Task: estimate the PET-OMAD-S (machine-learned potential) result for Ca3Si5 (P-62m).
Answer: formation energy from the elements -0.45 eV atom⁻¹

Q: What does r2SCAN+SOC give for As5GaIn6Sb2 (R3m) (remark: doubtful: it includes the strain energy of another functional's geometry)?
A: The formation energy from the elements is -0.31 eV atom⁻¹.

Task: estimate the PBEsol result for GeHfS4 (I4_1/a).
Answer: formation energy from the elements -0.86 eV atom⁻¹

Q: What does r2SCAN+D3(BJ) give for ScWB2 (Amm2)?
A: The formation energy from the elements is -0.61 eV atom⁻¹.

Q: What does PET-MAD-S 1.6 (machine-learned potential) give for Hg6S5Se (Pmm2)?
A: The formation energy from the elements is -0.23 eV atom⁻¹.

Task: estimate the PBEsol result for Cu2MgS4Si (I-42m).
Answer: formation energy from the elements -0.75 eV atom⁻¹

Q: What does r2SCAN+D3(BJ) give for Cd2Mg2S3Se (Cm) (remark: doubtful: it includes the strain energy of another functional's geometry)?
A: The formation energy from the elements is -1.23 eV atom⁻¹.

Task: estimate the PBEsol result for Mg3Se7Zn4 (R3m).
Answer: formation energy from the elements -0.89 eV atom⁻¹

Q: What does r2SCAN+rVV10 give for NbO3Sr (I4/mcm) (remark: doubtful: it includes the strain energy of another functional's geometry)?
A: The formation energy from the elements is -3.09 eV atom⁻¹.

Q: What does PBEsol give for Ga2SSi (I-42d)?
A: The formation energy from the elements is -0.27 eV atom⁻¹.

Task: estimate the PBEsol result for Al5CoTaTi (P4/mmm) (remark: not the ground state).
Answer: formation energy from the elements -0.23 eV atom⁻¹

Q: What does r²SCAN give for Cu2La2Sn (Immm)?
A: The formation energy from the elements is -0.46 eV atom⁻¹.

Q: What does HSE06 give for TlGeSbCl6 (P312)?
A: The formation energy from the elements is -0.88 eV atom⁻¹.

Task: estimate the PBEsol result for Au4LaPd6Sr (Immm).
Answer: formation energy from the elements -0.53 eV atom⁻¹

Task: estimate the r²SCAN result for Ga2In3N5 (R3m).
Answer: formation energy from the elements -0.23 eV atom⁻¹

Task: estimate the PET-MAD-S 1.6 (machine-learned potential) result for Si2CSn (Fmm2).
Answer: formation energy from the elements 0.40 eV atom⁻¹

Task: estimate the LDA result for CSc2SiTi (P4/mmm) (remark: doubtful: it includes the strain energy of another functional's geometry).
Answer: formation energy from the elements -0.69 eV atom⁻¹

Q: What does HSE06 give for LiNa2NbS4 (P-42m)?
A: The formation energy from the elements is -1.22 eV atom⁻¹.

Q: What does r²SCAN give for BCu2InSe3Te (P1)?
A: The formation energy from the elements is -0.27 eV atom⁻¹.

Task: estimate the BLYP result for Si6TaVZr (P2).
Answer: formation energy from the elements -0.14 eV atom⁻¹

Q: What does optB88-vdW give for Nb3Sn2Ta (Amm2) (remark: doubtful: it includes the strain energy of another functional's geometry)?
A: The formation energy from the elements is -0.04 eV atom⁻¹.

Q: What does RPA@r2SCAN give for L21 InNi2Ti?
A: The formation energy from the elements is -0.36 eV atom⁻¹.
Measurements on InNi2Ti (Fm-3m) find a formation enthalpy of -114 kJ/mol (by high-temperature direct reaction calorimetry).

Q: What does PBEsol give for BaBiRb (P6_3/mmc)?
A: The formation energy from the elements is -0.74 eV atom⁻¹.

Task: estimate the MACE-MPA-0 (machine-learned potential) result for AgAu2Sn (P4/mmm).
Answer: formation energy from the elements -0.07 eV atom⁻¹